## zinc-blende SiSn, Sn_{i}× center, 32-atom supercell, Sn-rich conditions
PET-OMat-S (machine-learned potential) results
formation energy: 3.05 eV

## ZrHf3N4(100) surface (space group Imm2, orthorhombic), slab thickness = 4.7 Å
DFT-r2SCAN results
density of states within about 0.2 eV of the Fermi energy: 0.606 states/eV per atom

## Ni3Co2(001) surface (space group Immm, orthorhombic), slab thickness = 18.4 Å
DFT-PBEsol results
density of states within about 0.2 eV of the Fermi energy: 1.238 states/eV per atom
spin polarization ratio near the Fermi energy: -74.09 %
maximum spin magnetic moment on a single atom: 1.863 μ_B

## NiH (nickel hydride) (space group Fm-3m, cubic), (110) surface plane, slab thickness = 10.5 Å
revPBE results
surface energy per unit area: 1.59 J m-2

## Ag8Rb2Te3Se3 (space group Pmm2, orthorhombic)
DFT-PBEsol results
mass per unit volume: 6.829 g/cm³
nearest-neighbor distance averaged over all atoms: 2.796 Å
a: 4.337 Å
unit-cell edge length b: 10.57 Å
unit-cell parameter c: 8.769 Å
average distance from Rb to its 4 nearest neighbors: 3.527 Å

## ZnPS3 (space group C2/m)
HSE06@PBE results
computed band gap Eg: 3.17 eV
measured: band gap 3.4 eV

## AlB2-type VB2 (space group P6/mmm), Fe substituting for V, 1 in 8
DFT (LDA) results
density of states within about 0.4 eV of the Fermi energy: 0.448 states/eV per atom
spin polarization ratio near the Fermi energy: 4.37 %
total magnetic moment per cell: 2.171 μ_B
maximum spin magnetic moment on a single atom: 1.638 μ_B

## α-quartz-type beryllium fluoride(0001) surface, slab thickness = 7.0 Å
DFT-r2SCAN results
surface energy per unit area: 0.95 J m-2